- Ca2SnO4 (Pbam), (010) surface, 9.7 Å film: PBE+D3(BJ) ionization potential (IP) 5.26 eV
- (10-10) MgZnSe2 surface (P63mc), d_slab = 3.6 Å: HSE06@PBE ionization potential (IP) 6.65 eV
- (11-20) BaSrCuO2Br surface (R3m), d_slab = 8.2 Å: DFT (LDA) ionization potential (IP) 3.33 eV
- (11-20) rhombohedral germanium telluride surface, d_slab = 4.2 Å: DFT-PBEsol ionization potential (IP) 4.67 eV
- Cd2Zn3S5 (R3m), (11-20) surface, 4.0 Å film: DFT-PBE ionization potential (IP) 6.11 eV
- (100) CdHgS2 surface (Pca21), d_slab = 10.8 Å: DFT (LDA) ionization potential (IP) 6.06 eV
- tantalum iridium telluride, ultrathin sheet: LAK ionization potential (IP) 4.41 eV
- (11-20) Ga3AsSb2 surface (P3m1), d_slab = 8.5 Å: DFT-PBEsol ionization potential (IP) 4.69 eV
- 4H-tin diselenide (P63mc), ultrathin sheet, thickness 1 layer: r2SCAN+D3(BJ) ionization potential (IP) 6.29 eV
- (110) rock-salt zinc oxide surface, d_slab = 9.2 Å: BLYP+D3 ionization potential (IP) 4.77 eV; vs experimental value: ZnO (P63mc): ionisation energy = 7.7 eV (hole-blocking layer, quoted as HOMO level)
- HfZrSeS5, sheet: SCAN (remark: doubtful) ionization potential (IP) 6.04 eV
- SnGeS4 (P2/m), ultrathin sheet, layer count 3: PBE+D3(BJ) ionization potential (IP) 6.43 eV
- (100) ferroelectric orthorhombic hafnium oxide surface, d_slab = 10.5 Å: DFT-HSE06 ionization potential (IP) 8.15 eV
- Cd2HgS2Se (P3m1), (11-20) surface, 4.3 Å film: DFT-PBE ionization potential (IP) 5.78 eV
- (010) HZO surface (Pc), d_slab = 15.1 Å: HSE06@PBE ionization potential (IP) 8.24 eV
- alpha-germanium selenide (Pnma), ultrathin sheet, thickness 1 layer: HSE06@PBE ionization potential (IP) 4.66 eV; vs experimental value: GeSe (orthorhombic (GeS-type, Pnma)): ionisation energy = 5.47 eV (photoemission)
- Na2LiGaAs2 (Cmce), (110) surface, 13.9 Å film: PBE+D3(BJ) ionization potential (IP) 4.12 eV
- (10-10) InGa5P3As3 surface (P31m), d_slab = 18.1 Å: DFT-r2SCAN ionization potential (IP) 5.20 eV
- (110) zinc-blende SiGe surface, 15.7 Å thick hydrogen-passivated film: DFT-PBE ionization potential (IP) 4.44 eV
- (001) germanium surface, 10.0 Å thick hydrogen-passivated film: SCAN ionization potential (IP) 4.89 eV
- (0001) Tl6TeO6 surface (R-3), d_slab = 11.2 Å: WC ionization potential (IP) 4.29 eV
- alpha-lead(II) oxide (P4/nmm), ultrathin sheet, layer count 2: r2SCAN+rVV10 ionization potential (IP) 4.48 eV
- In3PAs2 (P3m1), (11-20) surface, 4.3 Å film: DFT-PBEsol ionization potential (IP) 5.19 eV
- (110) theta-alumina surface, d_slab = 8.6 Å: DFT-PBEsol ionization potential (IP) 6.56 eV